crystal & symmetry & system & method & remark & result & observed \\
\hline
ordered NiSi$_{0.5}$Ge$_{0.5}$ & Pmc2$_1$ & - & PET-OMat-S (machine-learned potential) & - & K$_0$ 148 GPa & - \\
HfZr2N3 & I4/mmm & (001) surface, 6.9 Å film & r2SCAN & - & calculated energy band gap 0.00 eV & - \\
zinc-blende boron monophosphide & F$\bar{4}$3m & (110) surface plane, 9.5 Å thick film & HSE06 & - & calculated energy band gap 1.26 eV & bulk BP (F-43m): band gap = 2.1 eV \\
rock-salt lead monoselenide & - & (110) surface plane, 13.2 Å thick film & RPBE & - & calculated direct gap E$_g$,dir 1.038 eV & bulk PbSe (rocksalt, Fm-3m): smallest direct gap = 0.29 eV (300 K) \\
zinc-blende cadmium(II) selenide & F$\bar{4}$3m & (110) surface plane, 13.1 Å thick film & PBE+D3(BJ) & - & electron affinity χ 4.57 eV & CdSe (P63mc): electron affinity = 4.95 eV (approximate value) \\
Au$_7$W & Im$\bar{3}$m & - & PBE & doubtful & DOS within ~0.4 eV of E$_F$ 1.016 states/eV per atom & - \\
In3Al3SbP2As3 & P31m & - & PBEsol & - & atomic volume 25.4 Å³ per atom & - \\
rock-salt SrTe & Fm-3m & (110) surface, 11.9 Å film & r2SCAN & - & electron affinity χ 2.39 eV & SrTe (Fm-3m): electron affinity = 2.4 eV (temperature dependence of conductivity and thermionic emission) \\